Q: What does r²SCAN give for LiNd₄AgO₈ [Cmmm] (remark: 4f levels left out)?
A: The calculated energy band gap is 1.21 eV.

Q: What does HSE06 give for Fr2LiSbCl6 [Fm-3m]?
A: The calculated energy band gap is 3.75 eV.

Q: What does HSE06 give for K₃Dy₂ErO₆ [C2/m] (remark: 4f levels left out)?
A: The calculated energy band gap is 5.56 eV.

Q: What does HSE06 give for Rb2Ce2S5 [Cmce]?
A: The calculated energy band gap is 1.46 eV.

Q: What does GW (G₀W₀@r2SCAN) give for YWN₃ [P2₁/m]?
A: The calculated energy band gap is 2.51 eV.

Task: estimate the HSE06 result for MgCrTeO6 [P-31c].
Answer: calculated energy band gap 1.09 eV

Task: estimate the HSE06 result for C₉H₁₄O₅ [P2₁].
Answer: calculated energy band gap 5.86 eV

Task: estimate the HSE06 result for C12H11N3OS [P-1].
Answer: calculated energy band gap 2.76 eV

Task: estimate the HSE06 result for Rb₂PbNpO₆ [Fm3̄m].
Answer: calculated energy band gap 2.45 eV

Q: What does HSE06 give for Cs₂NaGeAs₂ [Ibam]?
A: The calculated energy band gap is 0.00 eV.

Task: estimate the HSE06 result for Pb2TeSe [R-3m].
Answer: calculated energy band gap 0.94 eV
In experiments on PbSe0.5Te0.5 (alloy, Fm-3m), the band gap is 0.3 eV (300 K, optical gap).

Q: What does HSE06 give for ZnTe [P6₃mc]?
A: The calculated energy band gap is 2.33 eV.
Experimentally, ZnTe (cubic, F-43m) has a band gap of 2.26 eV (300 K).

Task: estimate the HSE06 result for C16H14N4O4 [P-1].
Answer: calculated energy band gap 2.09 eV

Q: What does GW (G₀W₀@r2SCAN) give for Ca₂NF [Fd3̄m]?
A: The calculated energy band gap is 3.60 eV.

Q: What does r²SCAN give for SrCu2Ga2 [P4/nmm]?
A: The calculated energy band gap is 0.00 eV.

Task: estimate the r2SCAN+rVV10 result for KEu₂Cl₆ [P3̄1m].
Answer: calculated energy band gap 0.00 eV

Task: estimate the HSE06 result for Ag₂ScInO₄ [P3̄m1].
Answer: calculated energy band gap 2.18 eV

Q: What does r²SCAN give for Li4ZnTeO6 [C2]?
A: The calculated energy band gap is 3.57 eV.

Task: estimate the HSE06 result for RbSm₃F₁₀ [Fm3̄m] (remark: 4f levels left out).
Answer: calculated energy band gap 9.00 eV

Q: What does HSE06 give for hexagonal GaTe [P63/mmc]?
A: The calculated energy band gap is 0.90 eV.
Experiment gives GaTe (P63/mmc) a smallest direct gap of 1.45 eV (film, optical transmission).

Task: estimate the HSE06 result for C₃₀H₃₄Co₂N₄O₈ [P1̄].
Answer: calculated energy band gap 3.72 eV

Task: estimate the HSE06 result for KAsF₆ [R3̄].
Answer: calculated energy band gap 8.15 eV

Task: estimate the HSE06 result for Na2Co(H2P2O7)2·4H2O [P21/m].
Answer: calculated energy band gap 5.15 eV

Q: What does HSE06 give for BaHf₄(PO₄)₆ [R3̄]?
A: The calculated energy band gap is 7.01 eV.

Q: What does HSE06 give for CoFeBrCl₄ [C2/m]?
A: The calculated energy band gap is 2.30 eV.

Q: What does HSE06 give for RbCeMgBr₆ [P3̄1c]?
A: The calculated energy band gap is 4.81 eV.

Task: estimate the r²SCAN result for LaHfZrIr₂ [I4̄m2].
Answer: calculated energy band gap 0.00 eV

Task: estimate the GW (G₀W₀@r2SCAN) result for Sr₃SiO₅ [I4/mcm].
Answer: calculated energy band gap 6.50 eV

Task: estimate the HSE06 result for K₆MnTe₄ [P6₃mc].
Answer: calculated energy band gap 2.55 eV

Q: What does HSE06 give for Rb3Ba2RuO6 [C2/m]?
A: The calculated energy band gap is 2.91 eV.

Task: estimate the r2SCAN+rVV10 result for YInTe₂ [P3m1].
Answer: calculated energy band gap 0.74 eV

Task: estimate the r²SCAN result for Li5PuSe4 [Immm].
Answer: calculated energy band gap 1.04 eV